Calculated properties

1. Zn8S5Se2Te (space group P3m1), +1.5% biaxial strain in the (0001) plane, other dimensions held: HSE06 theoretical direct band gap 1.199 eV, median energy of optical excitations 6.623 eV
2. Na6O2ClBr (space group Cmmm, no. 65): HSE06 theoretical direct band gap 3.409 eV
3. Bi4Sb2Se9 (space group Cm, no. 8): r2SCAN+rVV10 theoretical direct band gap 0.420 eV
4. 2H-copper(I) aluminate (space group P63/mmc, no. 194), +4.5% shear, axes [1-100] and [0001]: r2SCAN theoretical direct band gap 2.880 eV
5. SrB2PbO6 (space group R-3, no. 148), ε_biax = +1.5% in the (0001) plane: HSE06 theoretical direct band gap 4.312 eV, strain energy 3.404 meV atom⁻¹, ⟨σ∥⟩ (tension positive) 3.067 GPa
6. Sr2ZrPbO6 (space group C2/m): DSH theoretical direct band gap 5.031 eV
7. YAlO3 (space group Pnma): HSE06 theoretical direct band gap 7.372 eV
8. RuCaSrH6 (space group F-43m, no. 216): HSE06 theoretical direct band gap 3.806 eV
9. monoclinic NaHO (space group P21/m): HSE06 theoretical direct band gap 4.615 eV, Voigt–Reuss–Hill shear modulus 15.44 GPa, aggregate Young's modulus Y (VRH) 36.95 GPa, Poisson's ratio (Hill) 0.197, longitudinal wave velocity of the polycrystalline aggregate 4.513 km/s, transverse sound velocity vt of the polycrystalline aggregate 2.774 km/s
10. Hg6Cd2S5Se3 (space group P3m1, no. 156), same cell size and shape as Mg2Hg6S5Se3: HSE06 theoretical direct band gap 0.332 eV
11. C28H30O2S2 (space group P-1, no. 2), 4 GPa: LDA theoretical direct band gap 0.533 eV
12. Sn3CdS3Se (space group R3m, no. 160): WC theoretical direct band gap 0.157 eV
13. Ta2O5 (tantalum(V) oxide) (space group C2/m, no. 12), ε_biax = -2.25% in the (010) plane: LAK theoretical direct band gap 4.097 eV [experiment: unstrained Ta2O5 (Amm2): band gap = 4.0 eV (powder, diffuse reflectance)]
14. AlGa2ScN4 (space group Pm, no. 6), +2.25% shear, axes [100] and [010]: LDA theoretical direct band gap 2.814 eV
15. C4H4O2 (space group P21): PBEsol+D3 theoretical direct band gap 3.611 eV
16. MgCd5Te6 (space group P3m1), on the lattice of MgZn5Te6: HSE06 theoretical direct band gap 2.306 eV